How well do first-principles methods describe KB3H3 (Fm-3m)?

Lattice constant a: calculated: PBEsol 8.69 Å | measured: 8.839 Å (diffraction)
Volume: calculated: r2SCAN 12.1 Å³/atom; PET-OMat-S (machine-learned potential) 12.76 Å³/atom; PBE 12.67 Å³/atom; PBEsol 11.72 Å³/atom; SCAN 11.92 Å³/atom | measured: 12.33 Å³/atom (diffraction)